Simulation summary

GeLaNi$_2$Sn (#107)
functional: r²SCAN
density of states within about 0.2 eV of the Fermi level: 0.734 states/eV per atom

CoFe$_4$Pd$_5$ (#123)
functional: LDA
net moment: 1.47 μB/atom

GaZnInO4 (R3m), on the lattice of GaCdInO4
functional: r²SCAN
hole mass (harmonic mean over directions): 1.124 m_e

Ge$_4$S$_3$Se (#160)
functional: vdW-DF2
computed band gap: 0.62 eV

AgFeO$_2$ (#63)
functional: PBE+U
net moment: 0.00 μB/atom

CdHg3Zn2Te6 (P3m1)
functional: SevenNet-l3i5 (machine-learned potential)
remark: without LO-TO splitting
top optical phonon: 154 cm-1

Mg$_2$O$_4$Sn (#164)
functional: GGA-PBEsol
density: 4.551 g/cm³
mean distance to the nearest neighbour: 1.981 Å
lattice constant a: 6.087 Å
lattice constant c: 5.260 Å
mean distance from the Sn site to its 4 nearest neighbours: 1.965 Å
measured: Mg2O4Sn (Fd-3m): density = 4.74 g/cm³

Al$_2$AsP (#166), +2% isotropic strain within the (0001) plane
functional: GFN1-xTB (tight binding)
volume: 17.1 Å³/atom

Ba$_2$O$_6$PbZr (#87)
functional: GGA-PBEsol
computed band gap: 2.19 eV

Cu$_2$O$_4$SnZn (#99)
functional: PBE+D3(BJ)+U
density of states within about 0.2 eV of the Fermi level: 0.276 states/eV per atom

α-P$_2$Zn$_3$
functional: GGA-PBEsol
lattice constant a: 7.989 Å
lattice constant c: 11.22 Å
density: 4.786 g/cm³
mean distance to the nearest neighbour: 2.343 Å
shortest distance from Zn to its first shell of neighbours: 2.316 Å
longest distance from Zn to its first shell of neighbours: 2.556 Å
measured: a = 8.11, c = 11.47 Å (P2Zn3 type), density = 4.55 g/cm³ (288 to 298 K)

Mn$_5$Nb$_5$Si$_6$ (#157)
functional: GGA-PBEsol
remark: doubtful: it includes the strain energy of another functional's geometry
energy of formation: -0.45 eV/atom

InAl2PAs2 (Imm2), +2.4% biaxial strain in the (010) plane
functional: GGA-PBE
remark: doubtful
mean electronic relative permittivity: 10.74
long-wavelength refractive index (mean over directions): 3.278

NbRh (#51)
functional: r²SCAN
density of states within about 0.2 eV of the Fermi level: 0.948 states/eV per atom
mean Fermi velocity: 4.209 10⁵ m/s

Cr$_3$O (#163), +2.4% axial strain in the [0001] direction
functional: CHGNet 0.3.0 (machine-learned potential)
volume: 10.1 Å³/atom

Ge$_2$PtRb$_2$ (#164)
functional: LDA
lowest optical phonon at the zone centre (negative if imaginary): 23.39 cm⁻¹

geikielite (MgO$_3$Ti) (#148), -3% axial strain in the [11$\bar{2}$0] direction
functional: GGA-PBEsol
computed smallest direct gap: 3.514 eV
measured: unstrained MgO3Ti (R-3): band gap = 3.7 eV (298 K)

Al$_2$LaO$_6$Y (#155)
functional: revPBE
computed smallest direct gap: 4.715 eV

BaO$_6$SrTi$_2$ (#123)
functional: GGA-PBE
energy of formation: -3.12 eV/atom

KO$_6$ScZr$_2$ (#38)
functional: PW91
computed band gap: 3.40 eV

wurtzite CdTe
functional: r2SCANh
computed band gap: 1.62 eV
measured: CdTe (P63mc): band gap = 1.47 eV (film, UV-Vis absorption)

PtS$_6$SnTa (#156), -1% axial strain in the [1$\bar{1}$00] direction
functional: rev-vdW-DF2
mean transverse strain: 0.322 %

MgZnO2 (C2)
functional: rigid-ion Morse (force field)
volume: 9.3 Å³/atom

elpasolite (AlF$_6$K$_2$Na), -1% isotropic strain within the (111) plane
functional: GGA-PBEsol
remark: doubtful
hole mass (harmonic mean over directions): 3.623 m_e